formula	space group	system	method	remark	calculated energy gap [eV]	observed
NaAlSi	P4/nmm	+1.5% uniaxial strain along [001], other dimensions held	DFT-LDA	-	0.0	unstrained NaAlSi (P4/nmm): band gap = 0 eV (a metal, no gap)
trigonal Mg2CdZnO4	P3m1	(11-20) in-plane biaxial strain of +3.6%	DFT (PBEsol)	-	0.6	-
hexagonal MoSSe	P-6m2	shear strain of +5.4% between the [1-100] and [11-20] directions	GFN1-xTB (tight binding)	-	0.5	MoSSe (P3m1): optical gap = 1.78 eV (film, 1 layer, 0 K, photoluminescence of the neutral exciton)
orthorhombic HfV3O8	Immm	-	r2SCAN meta-GGA	-	0.0	-
wurtzite CuBr	-	-	r2SCAN0	-	3.1	CuBr (γ, F-43m): band gap = 2.91 eV (298 K, direct)
monoclinic GaB3N4	C2/m	-	r2SCAN meta-GGA	-	1.9	-
CuAlTi2O6	R3	-2.25% biaxial strain in the (0001) plane, other dimensions held	DFT (PBEsol)	-	1.0	-
CdI2-type SnSe2	-	+2% (0001) biaxial strain, out-of-plane dimension fixed	DFT-LDA	doubtful: the gap is so narrow that the bands may be crossed or inverted	0.1	unstrained SnSe2 (trigonal, P-3m1): band gap = 0.97 eV
hexagonal InNi2Sb	P-6m2	-	vdW-DF-cx	-	0.0	-
rutile (TiO2)	-	-	HSE06 hybrid DFT	-	3.4	band gap = 2.9 eV (rutile, indirect)
monoclinic ordered Mg0.25Zn0.75S	Pm	-	DFT (PBE)	-	2.4	Mg0.25Zn0.75S (alloy, P63mc): band gap = 3.95 eV (film, 300 K, optical transmission)
cubic Li2PtGa	F-43m	-	MS2	-	0.0	-
VSe2	-	two-dimensional crystal, in the VS2 lattice	DFT (PBEsol)	-	0.0	-
hexagonal W4GaAlC2	P-6m2	-	DFT (PBEsol)	-	0.0	-
rhombohedral EuCdSTe	R3m	-	SCAN	-	0.0	-
monoclinic HfPtS2Se2	Pm	-	GW (G0W0@PBE)	-	1.1	-
cubic MgCu3O4	P-43m	at a pressure of 16 GPa	vdW-DF-cx	-	0.0	-
tetragonal ordered W0.5Mo0.5O3	P4/mmm	at a pressure of 5 GPa	r2SCAN meta-GGA	-	0.2	-
tetragonal CaMn2Pb2	I4/mmm	opposite spins on successive (100) layers	DFT (PBE)	-	0.0	-
trigonal PdGa2Si2	P-3m1	in the PdAl2Si2 lattice	DFT-LDA	-	0.0	-
cubic ordered Al0.75Sc0.25N	P-43m	under uniaxial strain of -0.8% in the [110] direction	DFT (PBEsol)	-	3.1	-
orthorhombic ScGeSbTe4	Cmme	(001) in-plane biaxial strain of +0.8%	DFT (PBE)	-	0.0	-
trigonal SrCd2As2	P-3m1	in the SrCd2P2 lattice	HSE06 hybrid DFT	-	1.3	-
hexagonal ordered W0.5Mo0.5S2	P-6m2	-	r2SCAN meta-GGA	-	1.0	W0.5Mo0.5S2 (alloy, P63/mmc): band gap = 1.4 eV (photoluminescence at ambient conditions)
MgInAlO4	Imma	-	BLYP	-	2.4	-
rhombohedral InSbSeTe2	R3m	in the BiSbSeTe2 lattice	PBE+D3(BJ)	doubtful: the gap is so narrow that the bands may be crossed or inverted	0.1	-
PbTiO3	Pm-3m	on the lattice of PbHfO3	GLLB-SC	-	3.2	-
trigonal TiMo3CN3	P3m1	-	LAK	-	0.0	-
monoclinic Hf2SiGeO8	P2/m	-	HSE06 hybrid DFT	-	3.5	-
orthorhombic Be3MgO4	Amm2	-	HSEsol	-	6.8	-
Bi3SbSe6	R3m	-	PBE0	-	0.8	-
rhombohedral MgSnO3	R32	under uniaxial strain of -2.4% in the [11-20] direction	HSE06@PBE	-	4.0	MgSnO3 (phase not stated): optical gap = 3.38 eV (film, direct allowed, spray-deposited from 1:1 Mg:Sn solution, annealed at 500 C, Tauc plot)